formula; symmetry; case; functional; remark; result; measured
tetragonal Sr₂HfMnO₆; I4/m; -; r²SCAN; doubtful: it includes the strain energy of another functional's geometry; energy relative to the P4/mmm structure -60.24 meV/atom; -
orthorhombic ZrSi₂; Cmcm; -; r²SCAN; -; formation energy -0.66 eV/atom; formation enthalpy = -159 kJ/mol (C49, 298 K)
trigonal In₂PbGeO₄; P-3m1; at a pressure of 4 GPa; PET-OMAD-S (machine-learned potential); -; volume 15.2 Å³/atom; -
orthorhombic SnSiO₄; Cmmm; sheared by +1.5% between the [010] and [100] axes; MACE-MPA-0 (machine-learned potential); -; "energy relative to the unstrained cell 0.518 meV/atom; shear stress 1.086 GPa"; -
LaCrO3; R-3c; -; GGA-PBE; -; largest spin moment on one atom 2.252 μB; LaCrO3 (Pnma): ordered moment = 2.8 μB (powder, for Cr, neutron diffraction)
orthorhombic Sn₅ZnO₆; Pmm2; +2% axial strain in the [010] direction; r2SCAN+D3(BJ); -; electron effective mass 0.41 m_e; -
zincblende AlN; -; -; GGA-PBEsol; -; "shear modulus (Hill average) 118.8 GPa; Young's modulus (Hill average) 297.5 GPa; elastic constant C11 286.1 GPa; elastic constant C12 157.4 GPa; elastic constant C44 178.9 GPa"; AlN (P63mc): shear modulus = 137 GPa (ceramic, 298 K, hot-pressed), Young's modulus = 320 GPa (ceramic, hot isostatically pressed)
trigonal Ge₂Y₂Te₅; P-3m1; -; rev-vdW-DF2; doubtful; hole mass (harmonic mean over directions) 0.575 m_e; -